Calculated properties

NbPb2 (Fddd) by r2SCAN meta-GGA -> atomic volume 24.3 Å3/atom
cesium hexafluoroiodate(V) (R-3m) by r2SCAN meta-GGA -> median optical transition energy E_med 8.685 eV
Mg2ScSbO6 (R3) by DFT (PBEsol) -> effective mass of electrons 0.47 m₀
C6Cl4O2 (P2_1/c), (001) in-plane biaxial strain of +1.5%, no out-of-plane cell relaxation by rVV10 (remark: doubtful) -> effective mass of electrons 3.81 m₀
CoNiCu3 (Imm2), external pressure of 10 GPa by EAM (force field) -> atomic volume 10.8 Å3/atom
magnesium germanium phosphide (I-42d), external pressure of 6 GPa by OFR2 -> atomic volume 20.2 Å3/atom
BaInSn4 (Immm) by SCAN+rVV10 -> ΔHf -0.38 eV/atom
Ti3TaSe8 (P-3m1) by r²SCAN+rVV10 -> calculated energy band gap 0.00 eV
C18H16Cl2N4Pd (P-1), external pressure of 0.5 GPa by rVV10 (remark: doubtful) -> harmonic mean of the directional hole effective masses 5.061 m₀
Ag2SiS3 (Cmc2_1) by DFT (PBEsol) -> effective mass of electrons 0.20 m₀
ordered Mg0.6Zn0.4Te (Cm) by HSE06 hybrid DFT -> calculated energy band gap 2.80 eV
La6UO12 (R-3), (0001) biaxial strain, ε = +0.5% by r2SCAN meta-GGA -> cell length a 10.53 Å, c-axis lattice parameter 9.955 Å, mass density 6.584 g/cc, average nearest-neighbor distance ⟨dNN⟩ 2.268 Å, minimum distance from La to its nearest neighbors 2.365 Å, longest La–X distance (X = first-shell neighbor) 2.811 Å; vs experiment: unstrained La6UO12 (R-3): a = 10.468, c = 9.982 Å (diffraction)
Na5H4F (R-3m) by DFT (PBEsol) -> calculated smallest direct gap 4.157 eV
Cu4In2Sn (R-3m), at 6 GPa by DFT (PBEsol) -> DOS within ~0.2 eV of EF 0.333 states/eV per atom
CaRuAs (P4/nmm), same cell size and shape as BaRuAs by PBEsol+DMFT -> calculated energy band gap 0.00 eV
BaAg2IrF8 (P2/m) by optPBE-vdW -> net spin moment 0.08 μB/atom
Ni5Si (C2/m), same cell size and shape as Cu5Si by PBEsol+DMFT -> largest persistent d-electron local moment in the paramagnet 0.213 μB, largest instantaneous d-shell magnetic moment 1.031 μB, quasiparticle mass enhancement factor m*/mb 1.881
WIrCoCu (F-43m), external pressure of 2 GPa by DFT-LDA -> net spin moment 0.23 μB/atom
CdSnSeTe (P6_3mc) by GLLB-SC -> effective mass of electrons 0.13 m₀
ordered In0.8Al0.2P0.8Sb0.2 (Imm2), (001) biaxial strain, ε = +3% by MS0 -> median optical transition energy E_med 4.167 eV, energy difference ΔE with respect to the unstrained lattice 12.60 meV per atom, average in-plane stress (σxx + σyy)/2 (tensile > 0) 2.623 GPa
boron triiodide (P6_3/m), external pressure of 2 GPa by HSE06+D3 -> atomic volume 33.9 Å3/atom; vs experiment: BI3 (P63/m) at ambient pressure: volume = 38.48 Å³/atom (diffraction)
Ru2Ir9Co (P4/mmm) by BLYP -> DOS within ~0.4 eV of EF 1.048 states/eV per atom, spin polarization near EF -1.28 %, largest atomic spin magnetic moment 0.729 μB
ordered In0.25Ga0.5Al0.25Sb (Ama2) by r2SCAN meta-GGA -> atomic volume 30.6 Å3/atom
FePtNi14 (Amm2), -2.25% biaxial strain in the (100) plane by MACE-MPA-0 (machine-learned potential) -> atomic volume 11.0 Å3/atom